Calculated properties

Ga3AlN2As2 (space group Cmm2, orthorhombic), -0.5% equibiaxial strain in (001) | DFT (PBEsol) | density of states within about 0.2 eV of the Fermi level: 0.143 states/eV per atom | energy relative to the unstrained cell: 0.358 meV/atom | mean in-plane stress, positive in tension: -0.626 GPa
B2NP (space group P-6m2, hexagonal), at p = 3 GPa | vdW-DF | volume: 13.0 Å³ per atom
indium gallium telluride InGaTe2, atomically thin sheet | DFT (PBE) (remark: doubtful) | electron affinity: 4.16 eV
CSi5 (space group Imm2, orthorhombic), at p = 2 GPa | PET-OMat-S (machine-learned potential) | volume: 16.2 Å³ per atom
cassiterite (tin dioxide) | rigid-ion Morse (force field) (remark: without LO-TO splitting) | highest zone-center phonon: 857 cm⁻¹; vs measured: highest zone-centre phonon = 782 cm⁻¹ (rutile, single crystal, B2g, Raman active)
Mg2SnGeO6 (space group R3, rhombohedral), +1% equibiaxial strain in (0001) | DFT (PBE) | calculated smallest direct gap: 2.932 eV
BePtSe3 (space group Cmcm), at 4 GPa | DFT (PBE) | density: 7.292 g/cm³ | mean distance to the nearest neighbour: 2.281 Å | mean distance from the Se site to its first shell of neighbours: 2.255 Å
Li2InPTe (space group P4/mmm, tetragonal) | DFT (r2SCAN) | volume: 21.8 Å³ per atom
zirconium tetrachloride (ZrCl4) (space group P2/c, monoclinic), +2.4% equibiaxial strain in (010) | PBE+D3(BJ) (remark: without LO-TO splitting) | highest zone-center phonon: 393 cm⁻¹
cinnabar-type mercury selenide, -1% equibiaxial strain in (0001) | PBE+D3 | calculated smallest direct gap: 0.610 eV; vs measured: unstrained HgSe (F-43m): band gap = 0.0 eV (zero-gap material)
CuAgGeO3 (space group Pmm2, orthorhombic) | DFT (PBE) | formation energy: -0.81 eV per atom
Re2Se3S, atomically thin sheet | DFT (PBE) | formation energy: -0.25 eV per atom
Sc2AlGaO6 (space group R3), +2.4% biaxial strain in the (0001) plane | SevenNet-l3i5 (machine-learned potential) | volume: 10.8 Å³ per atom
Ga2TeSe (space group R3m, rhombohedral), -1.5% biaxial strain parallel to (0001), zero out-of-plane strain | MACE-MPA-0+D3(BJ) (machine-learned potential) (remark: without LO-TO splitting) | highest zone-center phonon: 273 cm⁻¹
hafnium titanium carbide HfTi6C7 (space group R-3m, rhombohedral) | PET-OMat-S (machine-learned potential) | formation energy: -0.86 eV per atom
rubidium vanadium sulfide Rb4VS4 (space group P-43m, cubic), +2% equibiaxial strain in (110) | MACE-MPA-0 (machine-learned potential) | volume: 33.4 Å³ per atom
cubic barium zirconate, -0.8% axial strain in the [111] direction | DFT (LDA) (remark: doubtful) | static dielectric constant: 54.4; vs measured: unstrained BaZrO3 (cubic perovskite, Pm-3m): static permittivity = 43
rock-salt TiN (space group Fm-3m), -1.5% biaxial strain in the (001) plane | GFN1-xTB (tight binding) | energy relative to the unstrained cell: 4.476 meV/atom | mean in-plane stress, positive in tension: -6.151 GPa
scandium copper indium oxide ScCu2InO4 (space group P2/m, monoclinic), -1% equibiaxial strain in (001) | revPBE (remark: doubtful) | hole mass (harmonic mean over directions): 4.517 m_e
SnHfSiO6 (space group P2221), P2221 order with 100% unlike pairs | DFT (r2SCAN) (remark: doubtful: it includes the strain energy of another functional's geometry) | energy relative to the P2 order: 0.571 meV/atom
Ti2W2Cu intermetallic (space group Cm, monoclinic) | EAM (force field) (remark: doubtful: it relaxed to a cell whose proportions differ from the given one's by over 8%) | volume: 15.9 Å³ per atom
SiGe7 (space group Cm, monoclinic), +2% biaxial strain parallel to (010), zero out-of-plane strain | GFN1-xTB (tight binding) | density of states within about 0.2 eV of the Fermi level: 0.040 states/eV per atom | energy relative to the unstrained cell: 9.320 meV/atom | mean in-plane stress, positive in tension: 2.949 GPa
rubidium lithium bismuth oxide RbLi6BiO6 (space group R-3m, rhombohedral) | DFT (PBE) (remark: without LO-TO splitting) | highest zone-center phonon: 540 cm⁻¹
tungsten mononitride (WN) (space group P63/mmc, hexagonal) | optB88-vdW | density of states within about 0.2 eV of the Fermi level: 0.413 states/eV per atom | mean Fermi velocity: 7.876 10⁵ m/s | energy relative to the wurtzite structure: -100.5 meV/atom
tungsten molybdenum carbide WMoC (space group I-4m2, tetragonal) | SevenNet-l3i5 (machine-learned potential) | elastic constant C44: 63.18 GPa
calcium titanate (CaTiO3) (space group P4mm, tetragonal) | DFT (PBEsol) | calculated band gap: 2.23 eV; vs measured: CaTiO3 (orthorhombic, Pnma): band gap = 3.6 eV
zirconium ruthenium nitride ZrRuN2 (space group R-3m, rhombohedral), -3% axial strain in the [11-20] direction | SevenNet-0+D3(BJ) (machine-learned potential) | lowest optical phonon at the zone centre (negative if imaginary): -167.4 cm⁻¹
aluminum hafnium titanium carbide Al4HfTiC5 (space group R3m, rhombohedral) | MACE-MPA-0 (machine-learned potential) | shear modulus (Hill average): 110.8 GPa | Young's modulus (Hill average): 281.6 GPa | elastic constant C11: 397.2 GPa | elastic constant C12: 172.5 GPa | elastic constant C13: 105.7 GPa | elastic constant C33: 307.9 GPa
manganese(II) chloride (MnCl2) (space group C2/m, monoclinic) | DFT (r2SCAN) | largest spin moment on one atom: 4.413 μB
ZrSnSSe3 (space group P3m1), -1.2% biaxial strain in the (0001) plane | r2SCAN+rVV10 | calculated smallest direct gap: 1.201 eV
sodium palladium carbide Na2PdC2 (space group P-3m1, trigonal) | DFT (PBEsol) (remark: doubtful) | hole mass (harmonic mean over directions): 0.740 m_e
trigonal tellurium (space group P3121, trigonal), sheared by +2.25% between the [1-100] and [11-20] axes | PBEsol+D3(BJ) (remark: without LO-TO splitting) | highest zone-center phonon: 129 cm⁻¹; vs measured: unstrained Te (trigonal, P3121): highest zone-centre phonon = 140 cm⁻¹ (300 K, Raman scattering)